DFT results

[DFT-r2SCAN] IrBaF6 [No. 166], ε_[11-20] = +1.5%, uniaxial: DOS near EF (about ±0.2 eV) = 0.700 states/eV per atom, spin polarization near the Fermi level = -99.96 %, maximum local spin moment = 0.722 μ_B, uniaxial tensile stress (negative in compression) = 0.835 GPa
[DFT-HSE06] Ta8Ni3Pt [Ibam]: theoretical bandgap = 0.00 eV
[DFT-r2SCAN] PdMo [No. 51], +4.5% (100) biaxial strain: atomic volume = 15.9 Å^3/atom
[LAK] K2CP2 [No. 12]: theoretical bandgap = 1.88 eV
[optB88-vdW+SOC] Mg3Co4Ga [P4/mmm]: net magnetic moment μ = 0.14 μB/atom
[DFT-PBEsol] KAlTe2 [C2/c]: ΘD (elastic) = 134.8 K
[PET-OMat-S+D3(BJ) (machine-learned potential)] C4Cl6Ge2O4Ru [No. 14], pressure: 1 GPa: atomic volume = 20.3 Å^3/atom [observed: C4Cl6Ge2O4Ru (P21/c) at ambient pressure: volume = 22.58 Å³/atom (diffraction)]
[MACE-MPA-0 (machine-learned potential)] AgHgInTe3 [Cm]: B0 = 35 GPa
[PET-OMat-S (machine-learned potential)] CuRh2ScB [No. 123]: lowest optical-branch frequency at the BZ center (negative for an imaginary mode) = 43.29 cm⁻¹
[WC] AuSn2Bi [R-3m] (remark: doubtful: it includes the strain energy of another functional's geometry): relative total energy (P21/m phase taken as zero) = 81.14 meV per atom
[DFT-HSE06] OsSrF6 [No. 166]: lowest optical-branch frequency at the BZ center (negative for an imaginary mode) = -427.7 cm⁻¹
[DFT-PBEsol] LiRu2Mn [No. 166], pressure: 3 GPa: DOS near EF (about ±0.4 eV) = 1.016 states/eV per atom, maximum local spin moment = 1.373 μ_B
[DFT (LDA)] BiSrPbSbO6 [No. 216]: directional harmonic mean hole mass ⟨1/mh*⟩⁻¹ = 0.666 mₑ
[DFT (LDA)] C7H3F2As [No. 11], pressure: 2 GPa: electron band mass = 2.10 mₑ
[r2SCAN-L] zircon-type HfSiO4, -1% (001) biaxial strain: strain energy = 3.270 meV per atom, mean in-plane stress (negative in compression) = -4.431 GPa
[PBEsol+DMFT] Au4PtCr3 [No. 10]: largest long-lived d-shell local moment in the paramagnetic state = 4.333 μ_B, largest instantaneous d-electron local moment = 4.417 μ_B
[optB88-vdW] In3Y9O2 [No. 164], +3.6% shear deformation between [11-20] and [1-100]: DOS near EF (about ±0.4 eV) = 0.801 states/eV per atom
[DFT (LDA)] Rh6CrY [No. 123]: E_form = -0.29 eV atom⁻¹
[DFT-PBEsol] SnAl4GeTe2 [No. 82], ε_[110] = +1.2%, uniaxial: electron band mass = 0.15 mₑ
[PET-OMat-S (machine-learned potential)] Cd2Ge3 [No. 12] (remark: without LO-TO splitting): highest-frequency Γ mode without LO–TO splitting = 184 cm⁻¹
[rev-vdW-DF2] ordered Sn0.375Si0.625C [No. 156], pressure: 1 GPa: theoretical bandgap = 0.00 eV
[DFT-r2SCAN] ordered InAs0.2Sb0.8 [No. 166]: E_form = -0.06 eV atom⁻¹
[DFT-r2SCAN] MgZnSiAl2 [No. 107], ε_[110] = +2%, uniaxial: atomic volume = 17.7 Å^3/atom
[DFT-r2SCAN] Ga2BN3 [Imm2], at 7.5 GPa: atomic volume = 9.1 Å^3/atom